Computed values

Measurements on CuS (P63/mmc) find a volume of 16.97 Å³/atom (diffraction).
Task: estimate the PET-OMAD-S (machine-learned potential) result for copper(II) sulfide [P4₂/mmc, No. 131].
Answer: volume 17.2 Å³/atom

Task: estimate the GFN1-xTB (tight binding) result for NbSSe [R3m] (-0.8% biaxial strain in the (0001) plane).
Answer: electronic DOS in a window of about ±0.2 eV centered on the Fermi energy 1.410 states/eV per atom, Fermi velocity averaged over the Fermi surface 1.267 10⁵ m/s, strain energy per atom 0.605 meV per atom and avg. in-plane stress (+ = tension) -0.946 GPa

Q: What does MACE-MPA-0 (machine-learned potential) give for Si₆C₅Ge [P3m1, No. 156] (remark: doubtful: it includes the strain energy of another functional's geometry)?
A: The E_form is -0.07 eV per atom.

Task: estimate the LDA result for GaB₅N₄P₂ [Amm2, No. 38] (pressure: 1.5 GPa).
Answer: calculated electronic band gap 0.73 eV

Q: What does PBE give for CaF2-type nickel disilicide (biaxial ε∥ = +2%, (111) plane)?
A: The electronic DOS in a window of about ±0.2 eV centered on the Fermi energy is 0.317 states/eV per atom, the Fermi velocity averaged over the Fermi surface is 6.751 10⁵ m/s and the avg. in-plane stress (+ = tension) is 4.703 GPa.

Task: estimate the r2SCAN result for TaWNi6 [P-6m2] (-1.6% biaxial strain in the (0001) plane).
Answer: volume 11.6 Å³/atom

Q: What does PBE give for TlGaBi₂ [P3m1, No. 156]?
A: The electronic DOS in a window of about ±0.2 eV centered on the Fermi energy is 0.220 states/eV per atom.

Task: estimate the HSE06@PBE result for Cd₃SeTe₂ [Imm2, No. 44].
Answer: calculated minimum direct energy gap 1.209 eV

Task: estimate the WC result for Zr₂Ti₂CN₃ [R3̄m, No. 166] (under biaxial strain of +1.5% in the (0001) plane, other dimensions fixed).
Answer: electronic DOS in a window of about ±0.2 eV centered on the Fermi energy 0.357 states/eV per atom

Q: What does GW (G0W0 from PBE) give for Sr₃AsSb [Pm3̄m, No. 221] (pressure: 2 GPa)?
A: The calculated electronic band gap is 0.78 eV.

Q: What does LAK give for PbAl₂ZrO₆ [I4̄2m, No. 121]?
A: The electron band mass is 0.99 m₀.

Q: What does PBE give for LaAgZn [P-6m2] (-1% uniaxial strain along [11-20])?
A: The electronic DOS in a window of about ±0.2 eV centered on the Fermi energy is 0.783 states/eV per atom, the strain energy per atom is 0.473 meV per atom and the uniaxial normal stress (compression negative) is -0.582 GPa.

Task: estimate the PET-OMAD-S+D3(BJ) (machine-learned potential) result for Y2Sc3AlN6 [C2/m].
Answer: GH 134.9 GPa and Hill Young's modulus EH 329.5 GPa

Q: What does PBEsol give for In₆AlPAs₆ [Cm, No. 8] (biaxial ε∥ = +2%, (010) plane)?
A: The volume is 27.7 Å³/atom.

Task: estimate the SevenNet-l3i5+D3(BJ) (machine-learned potential) result for Al₂PAs [R3m, No. 160] ([112̄0] axis strained by +1.5%, remaining dimensions unchanged).
Answer: lowest optical phonon frequency at Γ (imaginary shown as negative) 87.67 cm-1

Task: estimate the PBEsol result for In₃GaN₄ [C2/m, No. 12] (biaxial ε∥ = -0.8%, (001) plane).
Answer: volume 11.7 Å³/atom

Q: What does PET-OMat-S (machine-learned potential) give for IrAl₅ [R3̄c, No. 167] (biaxial ε∥ = +0.8%, (0001) plane)?
A: The strain energy per atom is 1.145 meV per atom and the avg. in-plane stress (+ = tension) is 1.467 GPa.

Task: estimate the r2SCAN result for Sn₃Si₅ [P4̄3m, No. 215] (+2.4% axial strain in the [111] direction) (remark: without LO-TO splitting).
Answer: highest Γ-point phonon frequency 424 cm-1

Q: What does PBEsol give for Fe₃Co₃Pd₂Ni₄ [Cm, No. 8] ([100] axis strained by +3.6%, remaining dimensions unchanged)?
A: The calculated electronic band gap is 0.00 eV.

Task: estimate the r2SCAN result for a free-standing 2D crystal of vanadium pentoxide (+3% uniaxial strain along the shortest lattice vector, other dimensions fixed).
Answer: strain energy per atom 7.452 meV per atom and σ2D (uniaxial, tensile positive) 2.784 N/m

Task: estimate the PBEsol result for CuAlCr2Se6 [R3].
Answer: electronic DOS in a window of about ±0.2 eV centered on the Fermi energy 0.554 states/eV per atom, spin polarisation in the vicinity of the Fermi level 51.70 % and maximum site-projected spin moment 2.521 μ_B

Q: What does PBEsol give for NiCuAl₃ [P3m1, No. 156] (pressure: 10 GPa)?
A: The volume is 13.1 Å³/atom.

Q: What does PBEsol give for La₂CoCuSb₄ [P4̄m2, No. 115] (biaxial ε∥ = -0.75%, (001) plane) (remark: doubtful)?
A: The maximum site-projected spin moment is 0.767 μ_B.

Task: estimate the LDA result for GaAlNAs [P3m1, No. 156] (remark: doubtful: it includes the strain energy of another functional's geometry).
Answer: E_form -0.41 eV per atom

Task: estimate the WC result for FeCrSiGe [P2₁, No. 4].
Answer: magnetization M 0.30 μB/atom

When OsSi (P213) is measured, the band gap is 0.34 eV (cubic).
Q: What does PBEsol give for FeSi-type osmium monosilicide?
A: The calculated electronic band gap is 0.50 eV.

Task: estimate the r2SCAN result for Ti₅CN₄ [I4/m, No. 87] (at the lattice parameters of Hf₅CN₄).
Answer: electronic DOS in a window of about ±0.2 eV centered on the Fermi energy 0.422 states/eV per atom

Task: estimate the SevenNet-l3i5+D3(BJ) (machine-learned potential) result for CuAu-ordered InGaSb₂ [P4̄m2, No. 115] (remark: without LO-TO splitting).
Answer: highest Γ-point phonon frequency 192 cm-1

Task: estimate the r²SCAN+D3(BJ) result for Mo₃SnS₈ [P6̄m2, No. 187].
Answer: calculated electronic band gap 0.20 eV

Q: What does PBEsol give for Cs₂Cu₂TiSe₄ [P4₂/mcm, No. 132] (biaxial ε∥ = -3%, (001) plane)?
A: The strain energy per atom is 10.53 meV per atom and the avg. in-plane stress (+ = tension) is -2.109 GPa.

Task: estimate the LDA result for Li₅AlN₂Te [P4/mmm, No. 123].
Answer: bulk modulus B0 48 GPa

Q: What does PET-OMAD-S+D3(BJ) (machine-learned potential) give for Y2AlInN4 [Cm]?
A: The E_form is -1.21 eV per atom.